1. niobium molybdenum nitride (NbMo₃N₄) (space group #10), -1% uniaxial strain along [001]: DFT (r2SCAN) DOS within ~0.2 eV of E_F 0.462 states/eV per atom, total energy per atom referenced to zero strain 2.238 meV/atom, axial stress under uniaxial loading (tensile positive) -7.041 GPa
2. Bi2AsSb3Se4Te5, sheet, +2.4% uniaxial strain along a shortest lattice vector: DFT (LDA) calculated E_g^dir 0.653 eV
3. cubic Li3Bi (space group Fm-3m): SCAN mean atomic volume 18.6 Å³/atom
4. CaCdO2 (space group Pmma), on the lattice of CaPbO2: MACE-MPA-0 (machine-learned potential) highest Γ-point phonon frequency of the simulation cell 328.5 cm⁻¹
5. Ag4InBi (space group P-6m2), at 8 GPa: rSCAN mean atomic volume 19.2 Å³/atom
6. Pt₃CoGeSi₃ (space group #6): DFT-PBE calculated E_g 0.00 eV
7. ordered AlP₀.₅Sb₀.₅ (space group #160): PET-OMat-S (machine-learned potential) (remark: without LO-TO splitting) ω_max(Γ) 404 cm⁻¹
8. CsCl-type LiAg (space group Pm-3m): PET-OMat-S (machine-learned potential) (remark: without LO-TO splitting) ω_max(Γ) 307 cm⁻¹
9. portlandite CaH₂O₂: r2SCAN+rVV10 m_h* (harmonic average over directions) 1.274 m0, Hill-averaged shear modulus G_H 25.58 GPa, Young's modulus (Voigt–Reuss–Hill average) 64.58 GPa, elastic stiffness coefficient c11 114.0 GPa, elastic stiffness coefficient c12 37.57 GPa; vs expt.: shear modulus = 20.9 GPa (single crystal, Brillouin scattering), Young's modulus = 38 GPa, C11 = 99.28 GPa (portlandite), C12 = 32.1 GPa (single crystal, Brillouin scattering)
10. lead zinc sulfide (PbZnS₂) (space group #187): r2SCAN+rVV10 (remark: doubtful) m_e* 0.91 m0
11. Co2NiMn (space group I4/mmm), on the lattice of Co2NiAl: DFT-PBE calculated E_g 0.00 eV
12. rutile vanadium dioxide, +1.6% biaxial strain in the (001) plane: DFT-PBEsol mean atomic volume 9.8 Å³/atom; vs expt.: unstrained VO2 (P42/mnm): volume = 9.77 Å³/atom (diffraction)
13. SrPbTi2O6 (space group P4/mmm): vdW-DF calculated E_g 1.93 eV; vs expt.: Pb0.5Sr0.5TiO3 (alloy): optical gap = 3.55 eV (film)
14. ordered CdS₀.₅Se₀.₅ (space group #8), +1% biaxial strain in the (100) plane, other dimensions held: DFT-PBE m_h* (harmonic average over directions) 0.233 m0, total energy per atom referenced to zero strain 1.552 meV/atom, average of the two in-plane principal stresses (tension taken as positive) 1.041 GPa
15. diamond-cubic germanium: GFN1-xTB (tight binding) Hill-averaged shear modulus G_H 33.70 GPa, Young's modulus (Voigt–Reuss–Hill average) 87.03 GPa, elastic stiffness coefficient c11 105.0 GPa, elastic stiffness coefficient c12 51.67 GPa, elastic stiffness coefficient c44 39.41 GPa; vs expt.: shear modulus = 54.6 GPa, Young's modulus = 132 GPa, C11 = 128.9 GPa (single crystal, 300 K), C12 = 47.9 GPa (single crystal, 293 K, ultrasonic), C44 = 66.66 GPa (single crystal, 298 K)
16. PbMgSSe (space group #156): DFT-PBE ΔH_f -0.81 eV per atom
17. LaOs₃Sn₂ intermetallic (space group #191): DFT-PBE DOS within ~0.2 eV of E_F 1.176 states/eV per atom
18. ZrTaSiGe (space group #47), at 4 GPa: DFT-PBE mean atomic volume 17.1 Å³/atom
19. lead titanium ruthenium oxide (Pb₂TiRuO₆) (space group #225): DFT-PBE ρ 8.730 g/cm³, mean nearest-neighbour distance 2.147 angstrom, lattice constant a 7.946 angstrom, mean distance d_avg of the 12 nearest atoms from the Pb site 2.809 angstrom
20. TaCo₃ intermetallic (space group #166), +3% uniaxial strain along [0001]: DFT-PBEsol calculated E_g 0.00 eV
21. Fe₃Co₂Ni intermetallic (space group #164): DFT (LDA) DOS within ~0.2 eV of E_F 1.254 states/eV per atom, electron spin polarization in an energy window around E_F -73.90 %, highest spin magnetic moment among all atomic sites 2.515 Bohr magnetons
22. lead sesquioxide (Pb₂O₃) (space group #14), +3.6% uniaxial strain along [100], other dimensions held: PET-MAD-S 1.6 (machine-learned potential) total energy per atom referenced to zero strain 8.316 meV/atom, axial stress under uniaxial loading (tensile positive) 4.543 GPa
23. ordered W₀.₂₅Mo₀.₇₅O₃, nanosheet, -2% biaxial strain in its plane: HSE06@PBE (remark: doubtful) IP 9.62 eV
24. ytterbium silicide (YbSi) (space group #63): r2SCAN+D3(BJ) mean atomic volume 22.4 Å³/atom
25. Ag₇Cd intermetallic (space group #65), -1% biaxial strain in the (010) plane: DFT-PBEsol maximum first-shell Ag–neighbour separation r_max 2.899 angstrom, perpendicular strain ε_⊥ along the (010) normal 1.310 %
26. FeSe, sheet, +1% biaxial strain in its plane: WC (remark: doubtful) DOS within ~0.2 eV of E_F 0.675 states/eV per atom
27. scandium aluminum nitride (Sc₅AlN₆) (space group #12), -0.5% biaxial strain in the (001) plane: PET-OMat-S (machine-learned potential) mean atomic volume 11.0 Å³/atom
28. cadmium zinc oxide (CdZn₂O₃) (space group #156): DFT-PBEsol (remark: doubtful) elastic stiffness coefficient c44 21.36 GPa, Poisson's ratio (Hill) 0.395, polycrystalline longitudinal sound velocity 5.146 km s⁻¹, shear sound speed (polycrystalline) 2.145 km s⁻¹, θ_D from elastic constants 306.6 K
29. sodium monophosphide (NaP) (space group #123): DFT-PBE DOS within ~0.2 eV of E_F 0.281 states/eV per atom
30. strontium zirconium niobium oxide (Sr₂ZrNbO₆) (space group #87), +2.4% biaxial strain in the (100) plane, other dimensions held: DFT-PBEsol DOS within ~0.2 eV of E_F 0.254 states/eV per atom
31. GaBAsSb (space group R3m): PBE+D3 elastic stiffness coefficient c13 27.93 GPa, elastic stiffness coefficient c33 187.8 GPa, elastic stiffness coefficient c44 49.18 GPa, Poisson's ratio (Hill) 0.198, Vickers hardness H_V from an empirical formula 8.645 GPa, polycrystalline longitudinal sound velocity 5.253 km s⁻¹
32. barium strontium vanadium oxide (BaSr₂VO₅) (space group #140): PBE+U ΔH_f -2.97 eV per atom